{"compound": "cobalt", "space_group": "Fm-3m, cubic", "method": "PBEsol", "V/N [Å³/atom]": 10.4, "measured": "volume 11.17 Å³/atom (diffraction)"}
{"compound": "manganese aluminum boride MAB phase", "method": "PBE", "total magnetic moment per atom [μB per atom]": 0.15}